Computed values

W<sub>2</sub>Mo<sub>3</sub> intermetallic [C2/m, #12], +0.75% axial strain in the [100] direction by DFT (r2SCAN) -> mean density of states in a window of roughly ±0.2 eV centred on E<sub>F</sub> 0.504 states/eV per atom, energy difference ΔE with respect to the unstrained lattice 0.990 meV atom⁻¹, axial stress under uniaxial loading (tensile positive) 2.881 GPa
hcp Cu by DFT (PBEsol) -> mean density of states in a window of roughly ±0.2 eV centred on E<sub>F</sub> 0.323 states/eV per atom, mean carrier speed at the Fermi energy 9.636 10⁵ m/s
hcp Ta [P63/mmc] by DFT (LDA) -> mean density of states in a window of roughly ±0.2 eV centred on E<sub>F</sub> 1.192 states/eV per atom, mean carrier speed at the Fermi energy 5.446 10⁵ m/s
fluorite-type PtAl<sub>2</sub> [Fm-3m, #225] by DFT (PBEsol) -> mean density of states in a window of roughly ±0.2 eV centred on E<sub>F</sub> 0.391 states/eV per atom, mean carrier speed at the Fermi energy 9.925 10⁵ m/s, Hill-averaged shear modulus G<sub>H</sub> 41.80 GPa, aggregate Young's modulus Y (VRH) 114.0 GPa, C<sub>11</sub> 186.9 GPa, C<sub>12</sub> 116.1 GPa
HfWCSi [R3m, #160], +2% axial strain in the [1-100] direction by DFT (r2SCAN) -> mean density of states in a window of roughly ±0.2 eV centred on E<sub>F</sub> 0.290 states/eV per atom, mean carrier speed at the Fermi energy 3.980 10⁵ m/s
NbCrN [P4/nmm], +2.4% biaxial strain in the (001) plane by WC -> mean density of states in a window of roughly ±0.2 eV centred on E<sub>F</sub> 0.456 states/eV per atom
B2 CoAl, at 9 GPa by DFT (PBEsol) -> mean density of states in a window of roughly ±0.2 eV centred on E<sub>F</sub> 0.373 states/eV per atom, mean carrier speed at the Fermi energy 3.085 10⁵ m/s
cubic perovskite KCrF<sub>3</sub>, at 8 GPa by DFT (PBEsol) -> mean density of states in a window of roughly ±0.2 eV centred on E<sub>F</sub> 0.163 states/eV per atom, spin polarization ratio near the Fermi energy 100 %, max. atomic spin moment m<sub>s</sub> 3.497 Bohr magnetons [experimental value: KCrF3 (monoclinic perovskite (I112/m), C2/m) at ambient pressure: ordered moment = 3.34 μB (for Cr, 10 K, neutron powder diffraction)]
YbMn2SbBi [P3m1], +1.6% uniaxial strain along [0001] by DFT (PBEsol) (remark: doubtful) -> mean density of states in a window of roughly ±0.2 eV centred on E<sub>F</sub> 0.283 states/eV per atom
Lu2CNIBr, sheet by DFT (PBEsol) -> mean density of states in a window of roughly ±0.2 eV centred on E<sub>F</sub> 0.161 states/eV per atom
WMo intermetallic [Cmmm, #65] by DFT (PBEsol) (remark: doubtful: the k-mesh, or the interpolation on it, may be too coarse) -> mean density of states in a window of roughly ±0.2 eV centred on E<sub>F</sub> 0.558 states/eV per atom
Cs<sub>2</sub>AgSbBr<sub>6</sub> [P4/mmm, #123], at 6 GPa by DFT (PBE) -> mean density of states in a window of roughly ±0.2 eV centred on E<sub>F</sub> 0.127 states/eV per atom